First-principles data

rSCAN gives Nb3TiO8 (No. 47) a density of states within about 0.4 eV of the Fermi level of 0.498 states/eV per atom. r²SCAN gives Fe7Co2 (No. 164) (+1% isotropic strain within the (0001) plane) a net moment of 2.44 μB/atom. rVV10 predicts that W3ZrS6Te2 (No. 44) (uniaxially strained by +1% along [001]) has a volume of 21.8 Å³/atom. GGA-PBEsol gives Mg2PbZn2Te5 (No. 160) a hole mass (harmonic mean over directions) of 0.765 m_e. PBEsol+DMFT gives SbRuO3 (No. 221) a largest lasting moment of a d shell in the paramagnet of 0.511 μB, a largest instantaneous moment of a d shell of 1.391 μB and a mass enhancement of the quasiparticles of 1.633. r²SCAN gives Ti2CoRuSi2 (R3m) (remark: doubtful: the cell is unstable against strain in DFT) an elastic constant C11 of 258.9 GPa, an elastic constant C12 of 116.1 GPa, an elastic constant C13 of 123.5 GPa, an elastic constant C33 of 181.3 GPa and an elastic constant C44 of -2643 GPa. rVV10 predicts that C6H6N2OS2 (P21) has a theoretical smallest direct gap of 1.634 eV. HSE predicts that Ruddlesden-Popper Sr2TiO4 (shear strain of +4.5% between the [110] and [001] directions) has a theoretical band gap of 3.53 eV. In the lab, unstrained Sr2TiO4 (I4/mmm) shows a band gap of 3.52 eV (powder, 295 K, diffuse reflectance). GGA-PBEsol gives KNi2Te2 (No. 139) a volume of 22.9 Å³/atom. r²SCAN predicts that Cd7Sn2 (No. 162) has an energy of formation of 0.08 eV/atom. r²SCAN gives AgZnTe2 (No. 122) (uniaxially strained by +1.5% along [110]) a density of states within about 0.2 eV of the Fermi level of 0.645 states/eV per atom, an energy relative to the unstrained cell of 0.488 meV/atom and a uniaxial stress, positive in tension of 0.476 GPa. PET-MAD-S 1.6 (machine-learned potential) predicts that InGaB2As4 (No. 8) (remark: without LO-TO splitting) has a top optical phonon of 607 cm-1. GGA-PBEsol predicts that ScU3Cu8Si8 (I4mm) (+3% biaxial strain in the (001) plane) has a density of states within about 0.4 eV of the Fermi level of 1.111 states/eV per atom, a spin polarisation near the Fermi level of 64.50 %, a largest spin moment on one atom of 1.869 μB, an energy relative to the unstrained cell of 10.61 meV/atom and a mean in-plane stress, positive in tension of 3.898 GPa. GGA-PBEsol gives TiGa7 (No. 225) (-0.5% isotropic strain within the (001) plane) a theoretical band gap of 0.00 eV. AM05 gives AlB2-type MnB2 (shear strain of +2.25% between the [1-100] and [0001] directions) a net moment of 0.00 μB/atom. Experimentally, unstrained MnB2 (P6/mmm) has a saturation moment per atom of 0.19 μB (per Mn atom, corrected for Mn3B4 impurity). PBE0@PBE gives CsLaSn2O6 (No. 123) (uniaxially strained by -0.5% along [001]) a theoretical smallest direct gap of 3.694 eV. HSE gives Zr2CrMnCo2 (Cmcm) (+3% biaxial strain in the (100) plane) (remark: doubtful: it relaxed to a cell whose proportions differ from the given one's by over 8%) a net moment of 1.53 μB/atom. r2SCAN+D3(BJ) predicts that VReNbS6 (Cm) has a density of states within about 0.2 eV of the Fermi level of 0.439 states/eV per atom. BLYP+D3(BJ) gives gamma-Ge3N4 (No. 227) (-2.4% isotropic strain within the (110) plane) a mean electron mass of 0.25 m_e. GGA-PBEsol predicts that Ru2CoNiAl4 (P4/mmm) has a theoretical band gap of 0.00 eV. HSEsol gives HfZrO4 (No. 6) a mean electron mass of 1.09 m_e. r²SCAN predicts that Co5CuAl4 (No. 123) has a density of 6.840 g/cm³, a mean distance to the nearest neighbour of 2.445 Å, a lattice constant a of 2.850 Å, a lattice constant c of 13.93 Å and a mean distance from the Co site to its first shell of neighbours of 2.592 Å. SG4 predicts that Tl-2212 (Ba2CaCu2Tl2O8) has a density of states within about 0.4 eV of the Fermi level of 0.150 states/eV per atom. r2SCAN+D3(BJ) gives C3H5NO2 (No. 2) a volume of 8.3 Å³/atom.